Computed values

formula  space group  system  theory  remark  result  experiment
ordered MoS₁.₅Se₀.₅  Pm  2D sheet, 4L  rVV10  doubtful: the gap is so narrow that the bands may be crossed or inverted  calculated Eg 0.02 eV  MoS1.5Se0.5 (alloy, P63/mmc): optical gap = 1.79 eV (1 layer, photoluminescence)
ordered In₀.₅Ga₀.₅P  P3m1  -  PBEsol  -  cell parameter a 3.986 Å; unit-cell edge length c 6.593 Å; ρ 4.512 g/cm3; mean distance to the closest neighbouring atom 2.405 Å; smallest interatomic separation 2.356 Å  -
O3 Ru1 Ti1  R3c  -  PBE  -  me* 1.33 m_e  -
Bi2Sb2SeSTe4  -  neutral Te vacancy (site 2 of 4) in a sheet, 20-atom cell, from the pure elements  AM05  doubtful: it includes the strain energy of another functional's geometry  E_f 1.94 eV  -
PbSnO2  I-4m2  sheet, 1 layer  rVV10  -  mean distance to the closest neighbouring atom 2.275 Å; thickness excluding van der Waals radii 2.506 Å; cell parameter a 7.873 Å  -
Nb1 S1 Se3 W1  P3m1  molybdenum atom occupying a tungsten lattice site (Mo_W), sublattice concentration 1/4  GFN1-xTB (tight binding)  doubtful: it relaxed to a cell whose proportions differ from the given one's by over 8%  density of states within about 0.4 eV of the Fermi energy 0.548 states/eV per atom  -
As1 I1 Mg2  P3m1  (112̄0) face, slab thickness = 4.1 Å  PBEsol  -  ionization potential 5.10 eV  -
Mo4 S3 Se4 Te1  Cm  -  PBE+D3(BJ)  -  cell parameter a 25.95 Å; lattice constant b 3.255 Å; unit-cell edge length c 5.621 Å  -
Ti4CN3  R-3m  -  PBEsol  -  volume per atom 9.5 Å³ per atom  -
As2 Cd1  I4₁22  neutral hydrogen interstitial (Hᵢ), 24-site supercell  PBEsol+D3  -  calculated largest eigenvalue gap in the neighborhood of the Fermi level 0.266 eV; calculated gap between the highest occupied and lowest unoccupied levels 0.000 eV  undoped As2 Cd1 (I4122): band gap = 1.0 eV (approximate value, crystalline)
MgZn2O3  P3m1  Ni substituting for Zn (site 1 of 2), 25% Ni  LDA  doubtful: the moment doesn't fit the electron count, so bands are partly filled on this k-mesh  total magnetization of the cell 1.802 μB; highest spin moment of any atom 1.353 μB  -
TaWS2Se2  Pm  sheet, 1 layer  PBE+D3(BJ)  -  mean distance to the closest neighbouring atom 2.468 Å; thickness excluding van der Waals radii 3.464 Å; cell parameter a 3.305 Å; lattice constant b 5.720 Å  -
AuAlSe2  Pmn21  sheet, 3 layers  PBE+D3  doubtful  ionization potential 5.17 eV  -
Cd6 Te7 Zn1  Cm  -  mBJ  -  calculated largest eigenvalue gap in the neighborhood of the Fermi level 1.778 eV; calculated gap between the highest occupied and lowest unoccupied levels 1.778 eV  -
C1 Hf1 N1 Zr1  P4/mmm  -  PET-OMat-S (machine-learned potential)  -  C44 148.5 GPa  -
C2 Si1 Ti1  R3m  phosphorus atom occupying a carbon lattice site (P_C) (next to 1 Si and 3 Ti), sublattice concentration 1/14  PBEsol  doubtful  total magnetization of the cell 0.427 μB; highest spin moment of any atom 0.046 μB  -